{"formula": "Mg6Si2N", "sg": "Fm-3m", "case": "(111) face, 19.5 Å slab", "xc": "r2SCAN+rVV10", "DOS within ~0.2 eV of EF [states/eV per atom]": 0.301}
{"formula": "ZrHfS2Se2", "case": "F on the S site (next to 2 Hf and 1 Zr) in a sheet, 1-in-12 replacement", "xc": "r2SCAN meta-GGA", "theoretical largest energy gap near the Fermi level [eV]": 1.212, "theoretical HOMO-LUMO energy gap ΔEHL [eV]": 0.000}
{"formula": "ZnS (zinc sulphide)", "sg": "P3m1", "case": "Se on the Zn site (site 1 of 8), 1-in-24 replacement", "xc": "r2SCAN meta-GGA", "a-axis lattice constant [Å]": 3.832, "cell length c [Å]": 25.12, "ΔV_atom/V_atom [%]": 1.523}
{"formula": "KMnF4 (potassium tetrafluoromanganate(III))", "sg": "P2_1/c", "case": "(010) face, 7.7 Å slab", "xc": "HSE06 hybrid DFT", "EA [eV]": 3.2}
{"formula": "Cs2GeSb2", "sg": "C2/c", "case": "Pb substituting for Ge, 1 in 6", "xc": "r2SCAN meta-GGA", "a-axis lattice constant [Å]": 10.88, "b [Å]": 15.48, "cell length c [Å]": 7.311, "average distance from the impurity site to the 4 nearest atoms [Å]": 2.920, "ΔV_atom/V_atom [%]": 1.799}
{"formula": "Hf2Zr2C3", "sg": "P-1", "case": "neutral C vacancy (next to 4 Hf and 2 Zr), 28-atom cell", "xc": "HSE06 hybrid DFT", "DOS within ~0.4 eV of EF [states/eV per atom]": 0.277}
{"formula": "α-molybdenum(VI) oxide", "sg": "Pnma", "case": "As on the Mo site, 12.5% As substitution", "xc": "DD-PBE0", "theoretical largest energy gap near the Fermi level [eV]": 2.608, "theoretical HOMO-LUMO energy gap ΔEHL [eV]": 2.608, "total magnetization of the cell [μ_B]": 1, "maximum local spin moment [μ_B]": 0.755, "measured": "undoped MoO3 (orthorhombic alpha-MoO3, Pnma): band gap 3.2 eV"}
{"formula": "Si3Ge2Sn", "sg": "Pmm2", "xc": "HSE06 hybrid DFT", "theoretical largest energy gap near the Fermi level [eV]": 0.625, "theoretical HOMO-LUMO energy gap ΔEHL [eV]": 0.625}
{"formula": "intermetallic Mg3Cu8In", "sg": "Cm", "case": "neutral Cu vacancy defect (site 6 of 6), 36-atom supercell, elemental reference states", "xc": "DFT (PBEsol)", "formation enthalpy [eV]": 1.2}
{"formula": "In4NP2As", "sg": "Cm", "case": "(010) surface, 8.0 Å film", "xc": "HSE06 hybrid DFT", "EA [eV]": 4.1}
{"formula": "intermetallic LaCu2Zn10", "sg": "P-1", "case": "neutral Cu vacancy defect, 26-atom supercell, elemental reference states", "xc": "r2SCAN+D3(BJ)-ATM", "formation enthalpy [eV]": 1.2}
{"formula": "SiS2 (silicon disulfide)", "case": "Ga on the Si site in a sheet, 11.1% Ga substitution", "xc": "r2SCAN meta-GGA", "height difference Δz between the highest and lowest atoms [Å]": 2.691, "average distance from the impurity site to the 6 nearest atoms [Å]": 2.419, "change in the in-plane area per atom [%]": 0.645}
{"formula": "strontium magnesium zinc silicide (SrMgZn2Si2)", "sg": "P-3m1", "xc": "MACE-MPA-0 (machine-learned potential)", "minimum optical phonon frequency ω_min at the Γ point (imaginary modes negative) [1/cm]": 77.29}
{"formula": "rubidium sodium lead arsenide (RbNaPb2As2)", "sg": "P3m1", "case": "(11-20) face, 6.4 Å slab", "xc": "r2SCAN meta-GGA", "surface energy σ [J m-2]": 0.4}
{"formula": "intermetallic Pu2Ni2Sn", "sg": "P4/mbm", "case": "(100) face, 3.5 Å slab", "xc": "PBEsol+SOC", "remark": "not the ground state", "electron work function [eV]": 3.0}
{"formula": "intermetallic Ag2Al", "sg": "Cm", "case": "(010) face, 4.4 Å slab", "xc": "HISS", "DOS within ~0.2 eV of EF [states/eV per atom]": 0.335}